First-principles data

monoclinic TaCuO₃ (#12) by r2SCAN+U => mass per unit volume 7.06 g cm⁻³, energy above the convex hull of competing phases 29 meV/atom
monoclinic HgAgSe (#12) by r2SCAN+rVV10 => shear modulus μ 10 GPa, E 26 GPa
orthorhombic PrCN₂F (#63) by r2SCAN+rVV10 => mass per unit volume 5.23 g cm⁻³, energy above the convex hull of competing phases -26 meV/atom
NaCl-type BiSc, (100) face by r2SCAN => vacuum work function 4.1 eV
La5MgIn3 (P63/mcm) by r2SCAN => volume per atom 32 Å3/atom
mullite-type Al₄Bi₂O₉ by r2SCAN, Reuss's bound at 300 K => B_R (300 K, r2SCAN) 117.8 GPa [experimental value: bulk modulus = 122 GPa (synchrotron powder XRD in diamond anvil cell)]
monoclinic AlAu₂Pd₈ (#12) by r2SCAN => volume per atom 15 Å3/atom
La3Ta2N6 (I4/mmm), (102) surface by r2SCAN => specific surface energy 1.4 J m-2